Calculated properties

formula  symmetry  case  functional  remark  result  measured
orthorhombic CsPbBr3  Pnma, No. 62  structure relaxed with r2SCAN+rVV10  G₀W₀@HSE06  -  theoretical E_g 3.79 eV  -
NaI  Fm-3m  -  MS2  -  lattice parameter a 6.440 Å  a = 6.473 Å (rocksalt, 298 K)
B2 PdAl  Pm-3m, No. 221  -  DFT-PBE  -  ΔE_f -0.86 eV per atom  PdAl (phase not stated): formation enthalpy -39 kcal/mol (298 K)
BaIn2O4  P21/c, No. 14  geometry: r2SCAN  HSE06 with spin-orbit coupling  -  theoretical lowest direct bandgap 2.71 eV  band gap 2.8 eV (monoclinic, powder, diffuse reflectance)
calcium ferrite-type SrIn2O4  -  -  B3LYP  -  ΔE_f -2.10 eV per atom  -
OsSb2  Pnnm, No. 58  -  HSE06+D3  -  theoretical lowest direct bandgap 1.49 eV  -
L10 FePt  P4/mmm, No. 123  -  BLYP  -  ΔE_f -0.24 eV per atom  formation enthalpy -45.9 kJ/mol, or -0.238 eV per atom (give or take 0.02)
1T-TiTe2  P-3m1  -  r²SCAN+D3  -  net spin moment 0.00 μB/atom  -
anti-CdI2-type Ta2C  -  -  BEEF-vdW  -  ΔE_f -0.60 eV per atom  formation enthalpy -210 kJ/mol (298.15 K)
CuAl2O4  Fd-3m, No. 227  -  HSE06+D3  -  lattice parameter a 8.022 Å  a = 8.079 Å (X-ray diffraction)
columbite CoNb2O6  -  -  revPBE+D3  D3 may have made this false; of the electrons alone, at long wavelengths  index of refraction (n) 2.74; birefringence Δn 0.218  -
Ag2MoO4  Fd-3m  -  r²SCAN+D4  -  cell volume per atom 14.2 Å3/atom  volume 14.45 Å³/atom (298 K, diffraction)
B2 MgAg  Pm-3m  -  r²SCAN+rVV10  -  elastic constant C33 93.6 GPa; elastic constant C44 57.2 GPa; elastic constant C66 57.2 GPa  C44 49.4 GPa (beta', single crystal, 200 K)
Cu2NiSn  Fm-3m, No. 225  geometry: r2SCAN  RPA  -  cohesive energy (E_c) 3.54 eV per atom  -
rock-salt NaF  Fm-3m  -  AM05  -  elastic constant C33 88.8 GPa; elastic constant C44 27.4 GPa; elastic constant C66 27.4 GPa  C44 28.22 GPa
WCl4  C2/m, No. 12  -  HSEsol  -  lattice parameter a 12.368 Å; length of lattice vector b 6.380 Å; c lattice constant 8.372 Å; unit-cell angle β 130.38 deg  a = 11.782, b = 6.475, c = 8.062 Å (single crystal, single-crystal X-ray diffraction, on the paper's own axes)
LuMnO3  P63cm  -  B3LYP  -  spin contribution to the Mn magnetic moment 3.22 μ_B  ordered moment 3.3 μB (for Mn, 10 K, neutron powder diffraction)
Sr2(VO)3(SeO3)5  Pnma, No. 62  -  BLYP  -  ΔE_f -1.72 eV per atom  -
tetragonal BiOBr  P4/nmm  -  HSE06+D3  -  cell volume per atom 20.0 Å3/atom  volume 20.64 Å³/atom (diffraction)
zircon-type LuVO4  I41/amd, No. 141  -  DFT (LDA)  without LO-TO splitting  ω_max(Γ) 929 cm⁻¹  highest zone-centre phonon 900 cm⁻¹ (single crystal, polarized micro-Raman spectroscopy)
CoS2  Pa-3, No. 205  -  optB88-vdW  -  bulk modulus B_0 118 GPa  bulk modulus 118.3 GPa (cattierite, single crystal, linear P-V fit to 3.6 GPa, static compression)
Mn5Si3-type Y5Si3  -  -  revTPSS  -  ΔE_f -0.81 eV per atom  -
InI  Cmcm, No. 63  -  vdW-DF-cx  -  lattice parameter a 4.740 Å; length of lattice vector b 12.559 Å; c lattice constant 4.735 Å  a = 4.75, b = 12.76, c = 4.91 Å (diffraction, on the paper's own axes)
Tl2CdSnSe4  I-42m, No. 121  -  AM05  -  ΔE_f -0.43 eV per atom  -